DFT results

When Mg₃Zn₅Te₈ (space group Pmm2) (Pmm2 order with 25% unlike pairs) is calculated with PET-MAD-S 1.6 (machine-learned potential), the V/N is 30.4 Å³ per atom. When VPtSe₄ (space group C2/m) (-1.2% biaxial strain in the (100) plane) is calculated with PBE+D3(BJ), the V/N is 19.8 Å³ per atom. When HfSeS (space group P3̄m1) (-1.5% biaxial strain in the (0001) plane) is calculated with PET-MAD-S 1.6+D3(BJ) (machine-learned potential), the V/N is 23.1 Å³ per atom. When oP10-iron tetraboride (-0.8% biaxial strain in the (100) plane) is calculated with PET-MAD-S 1.6 (machine-learned potential), the V/N is 7.0 Å³ per atom. Experimentally, unstrained FeB4 (Pnnm) has a volume of 7.28 Å³/atom (diffraction). When BaAl₄ (space group I4/mmm) is calculated with DFT (r2SCAN), the V/N is 23.6 Å³ per atom. When InGa₂AlO₆ (space group Cm) (+1% biaxial strain in the (100) plane) is calculated with DFT-PBE, the V/N is 11.7 Å³ per atom. When NaBCl₄ (space group Cmcm) is calculated with DFT-PBEsol, the V/N is 24.1 Å³ per atom. We ran MACE-MPA-0 (machine-learned potential) on Co3NiCu3Zn (space group P-6m2) (at 2 GPa) and found that its V/N is 11.4 Å³ per atom. When HfNb3Si3Ge (space group Pm) (-0.5% uniaxial strain along [010]) is calculated with DFT-PBEsol, the V/N is 15.9 Å³ per atom. When HgZn₄S₃Se₂ (space group Cm) is calculated with PET-MAD-S 1.6 (machine-learned potential), the V/N is 22.0 Å³ per atom. When VBGe₂ (space group P3m1) is calculated with DFT-PBEsol, the V/N is 14.7 Å³ per atom. We ran SevenNet-l3i5 (machine-learned potential) on GaAl₅PAs₅ (space group P3m1) (-0.75% biaxial strain in the (0001) plane) and found that its V/N is 18.2 Å³ per atom.